compound  space group  case  method  remark  result  measured
Cd3HgSTe3  P3m1  -0.5% uniaxial strain along [11-20]  GGA-PBEsol  -  mean atomic volume 31.7 A^3/atom  -
NaScH4  Cmcm  -  optB88-vdW  -  mean atomic volume 11.5 A^3/atom  -
Ac4Se3SCl4  P-43m  -  r²SCAN  doubtful  harmonic average of the effective mass of holes over crystal directions 1.220 m_e  -
TaMoRu3Ag3  P-6m2  -  GGA-PBEsol  -  mean atomic volume 15.0 A^3/atom  -
CsZn4BiAs2  P4/mmm  -  r²SCAN  -  a-axis lattice constant 4.267 Å; cell parameter along the c axis 11.15 Å; density 6.157 g/cc; mean distance to the closest neighbouring atom 2.723 Å; shortest center-to-vertex distance in the As coordination polyhedron 2.517 Å; largest As–ligand distance in the first coordination shell 2.517 Å  -
LiHg2AlSe4  I-4  +3% biaxial strain in the (110) plane, other dimensions held  GGA-PBEsol  -  lowest optical-branch frequency at the BZ center (negative for an imaginary mode) 29.77 cm^-1  -
CaRuZn2  P4/mmm  -  PET-OMAD-S (machine-learned potential)  -  formation energy -0.07 eV atom⁻¹  -
Mg2AuSn  P4/mmm  -  r²SCAN  -  a-axis lattice constant 3.296 Å; cell parameter along the c axis 7.554 Å; density 7.371 g/cc; mean distance to the closest neighbouring atom 2.914 Å  -
AgAuAl2O4  P-6m2  -  TASK  -  harmonic average of the effective mass of holes over crystal directions 0.488 m_e  -
TiIr2Al  I4/mmm  -  GGA-PBEsol  -  formation energy -0.97 eV atom⁻¹  -
GaSiSb  P-3m1  -  GGA-PBEsol  -  lowest optical-branch frequency at the BZ center (negative for an imaginary mode) 39.93 cm^-1  -
TaTiMo2Si4  Pm  -  PET-MAD-S 1.6 (machine-learned potential)  -  formation energy -0.45 eV atom⁻¹  -
ZnInAlSe4  I-4  -  GGA-PBEsol  -  formation energy -0.68 eV atom⁻¹  -
ZnGaN2  P-4m2  -  GGA-PBEsol  -  calculated electronic band gap 0.00 eV  -
carborundum  Imm2  -  WC  -  mean atomic volume 11.5 A^3/atom  SiC (24-layer polytype, R3m): volume 10.37 Å³/atom (diffraction)
CsPbCl3  Pm-3m  on the lattice of CsYbCl3  HSE  -  calculated E_g (direct) 2.243 eV  -
Sn4SeTe3  R-3m  -  SevenNet-0 (machine-learned potential)  -  lowest optical-branch frequency at the BZ center (negative for an imaginary mode) -31.66 cm^-1  -
Ti4AgAl3  Pmmm  -  SOGGA  -  mean atomic volume 15.8 A^3/atom  -
YMnRuGe2  F222  -  HSE  -  total magnetic moment per atom 0.64 μ_B/atom  -
TiSn2Te6  P-31m  -  rVV10  doubtful: it relaxed to a cell whose proportions differ from the given one's by over 8%  mean atomic volume 31.9 A^3/atom  -
RbFeS2  C2/c  -  PBEsol+SOC  -  total magnetic moment per atom 0.00 μ_B/atom  -
Cd3Sc3As3Se2S  Cm  -  GGA-PBEsol  doubtful: it relaxed to a cell whose proportions differ from the given one's by over 8%  average ε_∞ 8.014; n_avg (long-wavelength limit, mean over directions) 2.831  -
YSc2InN4  Pmm2  +2% biaxial strain in the (010) plane, other dimensions held  optPBE-vdW  -  ΔE vs. the undeformed cell 11.96 meV per atom; average in-plane stress (tensile positive) 7.214 GPa  -
WRu2Ag  Ama2  -  MACE-MPA-0 (machine-learned potential)  -  lowest optical-branch frequency at the BZ center (negative for an imaginary mode) 37.66 cm^-1  -
TiTeSe2S2  P-1  +2.4% biaxial strain in the (100) plane  HSE06+D3(BJ)  -  calculated electronic band gap 0.49 eV  -
Cs2K2OBr2  I4/mmm  -  SCAN  -  electron effective mass 0.39 m_e  -
carbon  Fd-3m  -0.5% uniaxial strain along [110]  rSCAN  -  calculated electronic band gap 4.25 eV  unstrained C (diamond, Fd-3m): band gap 5.45 eV
Ag2CdZrS4  I-42m  -  PET-MAD-S 1.6+D3(BJ) (machine-learned potential)  -  elastic stiffness constant C44 8.31 GPa; Poisson's ratio (Hill) 0.433; isotropic aggregate V_P 3.920 km/s; v_t (polycrystal) 1.348 km/s; Debye temperature Θ_D from the average sound velocity 157.9 K  -
In2TeSe  Cm  -  r2SCAN+D3(BJ)  doubtful: it relaxed to a cell whose proportions differ from the given one's by over 8%  lowest optical-branch frequency at the BZ center (negative for an imaginary mode) 59.00 cm^-1  -
W4SiGe7  Imm2  -  vdW-DF3-opt1  -  mean atomic volume 14.8 A^3/atom  -
Ti3RuCN3  Pmm2  -  DFT-LDA  -  electronic density of states near the Fermi level (within about 0.2 eV) 0.326 states/eV per atom  -
In7P2As3Sb2  R3m  -2.25% uniaxial strain along [1-100], other dimensions held  PET-OMat-S (machine-learned potential)  -  lowest optical-branch frequency at the BZ center (negative for an imaginary mode) 21.11 cm^-1  -